Calculated properties

Ta4AlC3 in P63/mmc
functional: r2SCAN+rVV10
elastic constant C33: 399 GPa
elastic constant C44: 187 GPa
elastic constant C66: 153 GPa

β-MoAg2O4
functional: r2SCANh
highest phonon at Γ with LO-TO splitting: 897 cm⁻¹

Mn2BaP2 in I4/mmm, no. 139
functional: revTPSS
lattice constant a: 3.918 Å
lattice constant c: 12.814 Å
lab value: a = 4.038, c = 13.065 Å (ThCr2Si2-type tetragonal, 300 K, powder XRD)

perovskite ScSmO3, structure relaxed at the r²SCAN level
functional: G0W0@PBE
remark: 4f levels left out
theoretical least direct gap: 6.83 eV
lab value: ScSmO3 (Pnma): optical gap 5.55 eV (from extrapolating the direct absorption edge, at an unstated temperature, by spectroscopic ellipsometry, on a film)

SbSeI in Pnma, on the r2SCAN+rVV10 structure
functional: DD-RSH-CAM with spin-orbit coupling
theoretical least direct gap: 1.96 eV

orthorhombic Ca2Ge, structure relaxed at the r²SCAN level
functional: evGW0
theoretical least direct gap: 1.04 eV

Sn2Pd in I41/acd, no. 142
functional: PBE0
volume: 21.7 Å³ per atom
lab value: volume 21.37 Å³/atom (diffraction)

Co3Nb in P63mc, no. 186, structure relaxed at the r²SCAN level
functional: RPA
cohesive energy: 4.98 eV per atom

L12 Ni3Si
functional: revTPSS
net moment: 0.00 μB per atom

cubic Hf3N4
functional: rVV10
bulk modulus: 202 GPa
lab value: bulk modulus 227 GPa (powder, compression measurements)

cubic SiB6
functional: HSE06
lattice constant a: 4.114 Å
lab value: a = 4.13 Å (diffraction)

CaC2-type CeC2
functional: r2SCANh
remark: in its own antiferromagnetic order
net moment: 0.00 μB per atom

BiSbTeSe2 in R3m, no. 160
functional: B3LYP
remark: it relaxed far from the starting structure
theoretical band gap: 1.52 eV
lab value: BiSbTeSe2 (phase not stated): band gap 0.3 eV (single crystal, approximate, bulk gap of topological insulator)

K2AgVS4 in Fddd
functional: BLYP
volume: 29.6 Å³ per atom
lab value: volume 26.18 Å³/atom (diffraction)

K2Ce(PO4)2 in I41/amd
functional: optB86b-vdW
lattice constant a: 6.880 Å
lattice constant c: 17.708 Å
lab value: a = 7.032, c = 16.68 Å (diffraction)

CeAl2 in Fd-3m
functional: PBE0
lattice constant a: 8.070 Å
lab value: a = 8.06 Å (C15 (Cu2Mg type), diffraction)